Calculated properties

PBE+U predicts that tetragonal Cs2 F4 Ni1 [I4/mmm, tetragonal] has an a of 4.268 Å and a lattice constant c of 14.82 Å.

PBE gives NaCl-type HgS (6 GPa) an a of 5.440 Å, a ρ of 9.600 g/cm3, a nearest-neighbor distance averaged over all atoms of 2.720 Å, a minimum first-shell distance around Hg of 2.720 Å, a distance from Hg to its farthest first-shell neighbor of 2.720 Å and a volumetric change of -7.145 %. In the lab, HgS (cinnabar, P3121) at ambient pressure shows a density of 8.1 g/cm³.

PBE+D3(BJ) predicts that trigonal Pt2 Sn1 Te6 [P-3m1, trigonal] (-1% [1-100] uniaxial strain) has an a of 4.062 Å, a lattice constant c of 16.23 Å, a ρ of 9.063 g/cm3, a nearest-neighbor distance averaged over all atoms of 2.798 Å, a minimum first-shell distance around Sn of 2.993 Å and a distance from Sn to its farthest first-shell neighbor of 2.993 Å.

r2SCAN predicts that trigonal Cr3 Mo4 N8 Ti1 [P3m1, trigonal] (ε_biax = -4.5% in the (0001) plane) has an a of 2.681 Å, a lattice constant c of 22.31 Å, a ρ of 8.369 g/cm3, a nearest-neighbor distance averaged over all atoms of 2.058 Å, a minimum first-shell distance around Ti of 2.100 Å and a distance from Ti to its farthest first-shell neighbor of 2.112 Å.

PBEsol predicts that tetragonal Au2 Li1 Na1 [P4/mmm, tetragonal] (2 GPa) (remark: doubtful) has an a of 2.864 Å, a lattice constant c of 7.873 Å and a nearest-neighbor distance averaged over all atoms of 2.698 Å.

r2SCAN predicts that orthorhombic O6 Pb2 Ti1 Zr1 [Pmm2, orthorhombic] (ε_biax = -1% in the (001) plane) has an a of 3.991 Å, a length of lattice vector b of 7.899 Å, a lattice constant c of 4.378 Å, a ρ of 7.813 g/cm3, a nearest-neighbor distance averaged over all atoms of 2.034 Å and a minimum first-shell distance around O of 1.760 Å.

PBEsol gives Ag5AuIn2 [C222] (+0.8% uniaxial strain along [010]) an a of 5.793 Å, a length of lattice vector b of 8.441 Å, a lattice constant c of 5.811 Å, a ρ of 11.29 g/cm3, a nearest-neighbor distance averaged over all atoms of 2.897 Å and a minimum first-shell distance around Ag of 2.896 Å.

PBE+D3(BJ) gives orthorhombic Mo1 Se8 W3 [Imm2, orthorhombic] (ε_biax = +1% in the (010) plane) an a of 3.313 Å, a length of lattice vector b of 25.44 Å, a lattice constant c of 5.739 Å, a ρ of 8.782 g/cm3, a nearest-neighbor distance averaged over all atoms of 2.540 Å and a minimum first-shell distance around W of 2.535 Å.

PBE gives alpha-MoSi2 (ε_biax = -0.75% in the (110) plane) an a of 3.208 Å, a lattice constant c of 7.810 Å, a ρ of 6.286 g/cm3, a nearest-neighbor distance averaged over all atoms of 2.586 Å, a minimum first-shell distance around Mo of 2.599 Å and a distance from Mo to its farthest first-shell neighbor of 2.619 Å. Experiment gives unstrained MoSi2 (I4/mmm) a density of 6.3 g/cm³ (theoretical (full) density). Experiment gives unstrained MoSi2 (tetragonal, I4/mmm) a = 3.2, c = 7.85 Å.

PBE+D3(BJ) gives orthorhombic Mo1 Nb1 Se8 W2 [Pmm2, orthorhombic] (-1.5% [001] uniaxial strain) an a of 3.329 Å, a length of lattice vector b of 12.66 Å, a lattice constant c of 5.661 Å, a ρ of 8.269 g/cm3, a nearest-neighbor distance averaged over all atoms of 2.532 Å and a minimum first-shell distance around Se of 2.523 Å.

r2SCAN predicts that a free-standing 2D crystal of Mo1 S4 W1 has an a of 3.183 Å, a length of lattice vector b of 11.03 Å, a nearest-neighbor distance averaged over all atoms of 2.406 Å, a thickness t measured between outermost atomic centres of 3.117 Å, a minimum first-shell distance around W of 2.401 Å and a distance from W to its farthest first-shell neighbor of 2.411 Å.

r2SCAN predicts that orthorhombic Cd2 S3 Sn2 Te1 [Pmmm, orthorhombic] has an a of 4.059 Å, a length of lattice vector b of 5.880 Å, a lattice constant c of 8.138 Å, a ρ of 5.865 g/cm3 and a nearest-neighbor distance averaged over all atoms of 2.833 Å.

PBE predicts that monoclinic In1 N8 Sc7 [C2/m, monoclinic] (+0.75% [010] uniaxial strain) has an a of 10.15 Å, a length of lattice vector b of 4.573 Å, a lattice constant c of 9.071 Å, a ρ of 4.775 g/cm3, a nearest-neighbor distance averaged over all atoms of 2.233 Å and a minimum first-shell distance around Sc of 2.194 Å.

r2SCAN gives monoclinic Al2 As1 In4 N4 P1 [Cm, monoclinic] (+1% [010] uniaxial strain) an a of 13.19 Å, a length of lattice vector b of 3.731 Å, a lattice constant c of 8.742 Å, a ρ of 5.410 g/cm3, a nearest-neighbor distance averaged over all atoms of 2.090 Å and a minimum first-shell distance around As of 2.366 Å.

PBE+D3(BJ) predicts that trigonal Al1 B1 N2 [P-3m1, trigonal] (1.5 GPa) has an a of 2.862 Å, a lattice constant c of 13.09 Å, a ρ of 2.354 g/cm3, a nearest-neighbor distance averaged over all atoms of 1.653 Å, a minimum first-shell distance around Al of 1.653 Å and a distance from Al to its farthest first-shell neighbor of 1.653 Å.

PBE predicts that NbWSi4 [C2/m] has an a of 8.667 Å, a length of lattice vector b of 3.256 Å, a lattice constant c of 6.517 Å, a ρ of 7.575 g/cm3, a nearest-neighbor distance averaged over all atoms of 2.652 Å and a conventional unit cell angle β of 112.0 °.

PBEsol predicts that Ag2NiSn [Pmn21] (-1.6% biaxial strain in the (010) plane) has an a of 4.484 Å, a length of lattice vector b of 4.948 Å, a lattice constant c of 5.768 Å, a ρ of 10.20 g/cm3, a nearest-neighbor distance averaged over all atoms of 2.738 Å and a minimum first-shell distance around Ag of 2.754 Å.

PBE gives SiGeO4 [Cmmm] (+3% uniaxial strain along [001]) an a of 6.059 Å, a length of lattice vector b of 6.148 Å, a lattice constant c of 2.885 Å, a ρ of 5.090 g/cm3, a nearest-neighbor distance averaged over all atoms of 1.828 Å and a minimum first-shell distance around O of 1.796 Å.

r2SCAN gives orthorhombic C5 Nb3 Ta2 [Immm, orthorhombic] (-1.5% [100] uniaxial strain) an a of 3.114 Å, a length of lattice vector b of 4.487 Å, a lattice constant c of 15.91 Å, a ρ of 10.47 g/cm3, a nearest-neighbor distance averaged over all atoms of 2.222 Å and a minimum first-shell distance around Ta of 2.211 Å.

PBE gives YCo3Ga2 [P6/mmm] an a of 8.978 Å and a lattice constant c of 3.838 Å. Experimentally, it has a = 8.819, c = 4.056 Å (diffraction).

PBE+D3(BJ) gives hexagonal Mo2 S1 Se3 [P-6m2, hexagonal] an a of 3.244 Å, a lattice constant c of 25.13 Å, a ρ of 6.684 g/cm3 and a nearest-neighbor distance averaged over all atoms of 2.496 Å.

PBE predicts that monoclinic Ge1 N8 Si4 Sn1 [Pm, monoclinic] (ε_biax = +2.4% in the (001) plane) has an a of 8.075 Å, a length of lattice vector b of 3.109 Å, a lattice constant c of 7.903 Å, a ρ of 4.030 g/cm3, a nearest-neighbor distance averaged over all atoms of 1.780 Å and a minimum first-shell distance around Sn of 1.961 Å.

PBE+U gives RbGdHgSe3 [Cmcm] an a of 4.320 Å, a length of lattice vector b of 15.69 Å and a lattice constant c of 11.24 Å.

PBE predicts that 24R-SiC (ε_biax = +2.4% in the (0001) plane) has an a of 3.170 Å, a lattice constant c of 60.46 Å, a ρ of 3.038 g/cm3, a nearest-neighbor distance averaged over all atoms of 1.903 Å, a minimum first-shell distance around Si of 1.901 Å and a distance from Si to its farthest first-shell neighbor of 1.933 Å. Experiment gives unstrained SiC (27R, R3m) a = 3.073, c = 67.86 Å. Experiment gives unstrained SiC (hexagonal, P63mc) a density of 3.17 g/cm³ (single crystal).